Simulation summary

1. ordered Ba2CaSn0.5Ge0.5Te4 (space group C2/m): DFT (LDA) theoretical E_g (direct) 1.635 eV
2. NaP3O8 (space group C2/m): AM05 theoretical band-gap energy 4.5 eV
3. RhNiPt2Al4 intermetallic (space group Imm2), -1.6% uniaxial strain along [010]: DFT (r2SCAN) average DOS within approximately ±0.4 eV of the Fermi level 0.406 states/eV per atom
4. SbS (space group P-3m1): DFT (LDA) theoretical band-gap energy 0.0 eV
5. Y3PdZn2 intermetallic (space group P4/mmm): r2SCAN+rVV10 (remark: doubtful: it includes the strain energy of another functional's geometry) formation energy from the elements -0.6 eV/atom
6. CrFe3 (space group Pm-3n): PBEsol+DMFT largest local d moment surviving at long times in the paramagnet 1.518 μ_B, highest instantaneous on-site magnetic moment of the d electrons 2.306 μ_B, quasiparticle mass enhancement factor m*/m_b 3.788
7. Ba2RuFeO6 (space group I4/mmm): hybrid DFT (HSE06) maximum atom-resolved spin moment 4.171 μ_B
8. KAuSe (potassium gold selenide) (space group Cmcm): PET-MAD-S 1.6 (machine-learned potential) volume per atom 30 Å³ per atom [measured: volume 29.27 Å³/atom (diffraction)]
9. V9Mo4 intermetallic (space group R-3m): PET-OMat-S (machine-learned potential) volume per atom 14 Å³ per atom
10. TiAlO3 (titanium aluminum oxide) (space group Pnma), +4.5% biaxial strain in the (001) plane: optB88-vdW average DOS within approximately ±0.4 eV of the Fermi level 0.411 states/eV per atom, spin polarisation near the Fermi level 98.05 %, maximum atom-resolved spin moment 0.931 μ_B
11. CoRu2Cu intermetallic (space group P4/mmm): PET-OMat-S (machine-learned potential) volume per atom 13 Å³ per atom
12. GdRhP (gadolinium rhodium phosphide) (space group I41md): PBEsol+U+SOC theoretical band-gap energy 0.0 eV